Simulation summary

| Crystal | Symmetry | experiment | Theory | Remark | Mean atomic volume [Å³/atom] |
|---|---|---|---|---|---|
| HfZrTi2C2N2 | C2/m | - | r2SCAN | - | 11 |
| RbKAuBr4 | Pmmm | - | rSCAN | - | 36 |
| PbSnO3 | I4/mcm | PbSnO3 (Fd-3m): volume 15.39 Å³/atom (diffraction) | HSE06 | - | 13 |
| BaSrO2 | Cmmm | - | PBEsol | doubtful: two programs disagree under PBEsol | 24 |
| MnB | Cmcm | MnB (Pnma): volume 8.59 Å³/atom (300 K, diffraction) | PET-OMat-S (machine-learned potential) | - | 8 |
| SrCaAu2Ga2 | P-3m1 | - | PET-MAD-S 1.6 (machine-learned potential) | - | 23 |
| GaI2 | C2 | GaI2 (R3c): volume 39.97 Å³/atom (diffraction) | PET-OMat-S (machine-learned potential) | - | 47 |
| BaCaCdAs2 | Cmc2_1 | - | MACE-MPA-0 (machine-learned potential) | - | 29 |
| Hf4SeS3Te4 | Cm | - | rev-vdW-DF2 | - | 27 |
| Fr8Hg2As3P | Pm | - | r2SCAN | - | 50 |
| AuRhO2 | P63/mmc | - | MACE-MPA-0 (machine-learned potential) | - | 13 |
| ZrSnS4 | P2_1/m | - | HSE06+D3 | - | 23 |
| CoCu4 | R-3m | - | MEAM (force field) | - | 12 |
| Ir4Pt5 | I4/mmm | - | MACE-MPA-0 (machine-learned potential) | - | 15 |
| Y5TiN6 | C2/m | - | PBEsol | - | 13 |
| NiS2 | Pnnm | NiS2 (Pa-3): volume 15.24 Å³/atom (135 K, diffraction) | PET-OMat-S (machine-learned potential) | - | 15 |